First-principles data

When AlP (F-43m) is measured, the formation enthalpy is -39.8 kcal/mol (298 K).
Q: What does PBE give for 2H-aluminum phosphide?
A: The E_form is -0.63 eV per atom.

Q: What does LDA give for NbAu7 (Im-3m) (remark: doubtful)?
A: The density of states N(E) averaged over approximately EF ± 0.4 eV is 0.980 states/eV per atom.

Task: estimate the PBE result for rock-salt TaC (Fm-3m) (at 10 GPa) (remark: without LO-TO splitting).
Answer: ω_max(Γ) 577 cm^-1

Experimentally, LiCl (Fm-3m) has a shear modulus of 19.26 GPa (rock salt, 295 K, Hill average of measured single-crystal constants, ultrasonic pulse), a Young's modulus of 47.97 GPa (NaCl structure, polycrystal, 298 K, Voigt-Reuss-Hill average of single-crystal constants, from single-crystal elastic constants), a C11 of 49.4 GPa (rock-salt, single crystal, 298 K), a C12 of 22.6 GPa (300 K), a C44 of 24.9 GPa (rock salt, single crystal) and a Poisson's ratio of 0.245 (298 K).
Q: What does PET-OMAD-S (machine-learned potential) give for rock salt lithium chloride?
A: The VRH shear modulus G is 23.36 GPa, the isotropic Young's modulus in the Voigt–Reuss–Hill (VRH) scheme is 57.04 GPa, the elastic modulus C11 is 62.23 GPa, the elastic modulus C12 is 19.94 GPa, the elastic modulus C44 is 24.97 GPa and the ν_VRH is 0.221.

Q: What does LDA give for K4SeS (P4/mmm)?
A: The bulk modulus B0 is 22 GPa.

When unstrained MgS (Fm-3m) is measured, the volume is 17.61 Å³/atom (diffraction).
Q: What does PBEsol give for niningerite (magnesium sulfide) (-1.5% strain applied along the [110] axis)?
A: The mean atomic volume is 17.2 A^3/atom.

Task: estimate the r2SCAN+rVV10 result for B₂NAs (P4̄m2) (ε_biax = -2% in the (001) plane).
Answer: E_strain 11.61 meV per atom and average in-plane normal stress (+ tensile, − compressive) -9.879 GPa

Task: estimate the r2SCAN result for Al₃Lu (Pm3̄m) (at the lattice parameters of ScAl₃).
Answer: bulk resistivity at room temperature 5.4 micro-ohm cm

When PbPt3 (Pm-3m) is measured, the volume is 16.71 Å³/atom (diffraction).
Task: estimate the vdW-DF result for Cu3Au-type PbPt₃.
Answer: mean atomic volume 18.9 A^3/atom

Experimentally, unstrained ZnSe (zincblende, F-43m) has a hole mass of 0.6 m_e.
Q: What does PBE give for zinc blende ZnSe (+1% strain applied along the [001] axis)?
A: The reciprocal of the direction-averaged inverse hole effective mass is 0.207 m0, the E_strain is 0.358 meV per atom and the uniaxial stress (+ tensile, − compressive) is 0.484 GPa.

Q: What does PBEsol give for half-Heusler PtLuSb?
A: The mean atomic volume is 22.4 A^3/atom.

Experiment gives BP (zinc blende, F-43m) a band gap of 2.0 eV.
Task: estimate the GW (G0W0@PBE) result for wurtzite boron phosphide.
Answer: calculated energy band gap 1.65 eV

Experimentally, RuO2 (P42/mnm) has a volume of 10.46 Å³/atom (diffraction).
Task: estimate the PET-OMAD-S (machine-learned potential) result for rutile-type ruthenium(IV) oxide.
Answer: mean atomic volume 10.3 A^3/atom

Q: What does PBEsol give for Al₂CuTi (P4/mmm)?
A: The bulk modulus B0 is 127 GPa.

Experimentally, InP (F-43m) has a hole mass of 0.56 m_e (300 K).
Q: What does vdW-DF-C09 give for cubic indium phosphide (F4̄3m)?
A: The reciprocal of the direction-averaged inverse hole effective mass is 0.099 m0.

Q: What does PBEsol give for ZnGeN2 (R-3m) (+1.2% biaxial strain in the (0001) plane)?
A: The bulk modulus B0 is 198 GPa.

Task: estimate the PET-OMAD-S (machine-learned potential) result for Lu₂YNa₃S₆ (C2/m).
Answer: VRH shear modulus G 24.74 GPa, isotropic Young's modulus in the Voigt–Reuss–Hill (VRH) scheme 62.32 GPa, highest phonon frequency at q = 0 for the cell used in the calculation 262.4 cm^-1, mixing enthalpy with respect to R3̄m NaYS₂ and R3̄m NaLuS₂ 5.628 meV per atom, ν_VRH 0.260 and speed of sound (longitudinal, polycrystalline) 4.113 km s⁻¹

Q: What does PBE give for AlBNP (P3m1) (+0.5% uniaxial strain along [11-20])?
A: The electron band mass is 0.27 m0.

Task: estimate the PBEsol result for YPt2 (Fd-3m).
Answer: E_form -1.10 eV per atom

Task: estimate the PBEsol result for wurtzite magnesium selenide.
Answer: mean atomic volume 26.1 A^3/atom

In experiments on Si (phase not stated) at ambient pressure, the hole mass is 0.16 m_e (smallest effective mass).
Task: estimate the PBEsol result for hexagonal diamond Si (P63/mmc) (at 4 GPa) (remark: doubtful: the gap is so narrow that the bands may be inverted).
Answer: reciprocal of the direction-averaged inverse hole effective mass 0.272 m0

Experiment gives NiB (Cmcm) a band gap of 0 eV (metallic, no gap).
Task: estimate the r2SCAN result for CrB-type nickel monoboride.
Answer: calculated energy band gap 0.00 eV

Task: estimate the PBE+D3(BJ) result for MgCd2Te3 (I-4m2).
Answer: calculated energy band gap 1.27 eV

Task: estimate the MACE-MPA-0 (machine-learned potential) result for VSc (Pm-3m) (remark: not the ground state).
Answer: E_form 0.35 eV per atom

Task: estimate the LDA result for LiBaAs (P63/mmc).
Answer: Debye temperature derived from elastic moduli 285.2 K

Experiment gives unstrained AlAs (F-43m) a shear modulus of 44 GPa and a Young's modulus of 116 GPa.
Q: What does PBEsol give for cubic aluminum arsenide (ε_biax = -2.4% in the (110) plane)?
A: The reciprocal of the direction-averaged inverse hole effective mass is 0.246 m0, the VRH shear modulus G is 40.05 GPa, the isotropic Young's modulus in the Voigt–Reuss–Hill (VRH) scheme is 103.1 GPa, the E_strain is 12.39 meV per atom and the average in-plane normal stress (+ tensile, − compressive) is -3.639 GPa.

Task: estimate the PBEsol result for C15 Ir₂Ca (Fd3̄m).
Answer: ν_VRH 0.336, speed of sound (longitudinal, polycrystalline) 4.552 km s⁻¹, aggregate shear-wave velocity VS 2.264 km s⁻¹ and Debye temperature derived from elastic moduli 291.2 K

Q: What does PBEsol give for B2 ZnAu (remark: without LO-TO splitting)?
A: The ω_max(Γ) is 143 cm^-1.

Q: What does PBEsol give for CsCl-type MoTa ((1,1) superlattice)?
A: The ρ_calc is 14.10 g/cm³, the ⟨dNN⟩ is 2.767 Å, the length of lattice vector a is 3.195 Å, the average distance from Mo to its 8 nearest neighbors is 2.767 Å and the average distance from Ta to its 8 nearest neighbors is 2.767 Å.

Task: estimate the PET-OMAD-S (machine-learned potential) result for alpha-boron suboxide (-3% biaxial (0001) strain at constant perpendicular cell length).
Answer: E_strain 29.10 meV per atom and average in-plane normal stress (+ tensile, − compressive) -22.87 GPa

Q: What does PBEsol give for Ti₂ZrNbN₄ (P4/mmm) (at the lattice parameters of HfZrTi₂N₄)?
A: The density of states N(E) averaged over approximately EF ± 0.2 eV is 0.410 states/eV per atom.

Task: estimate the PBEsol result for Al4As3Sb (I-42m).
Answer: reciprocal of the direction-averaged inverse hole effective mass 0.210 m0, VRH shear modulus G 36.12 GPa, isotropic Young's modulus in the Voigt–Reuss–Hill (VRH) scheme 91.79 GPa, elastic modulus C11 99.74 GPa and elastic modulus C12 50.21 GPa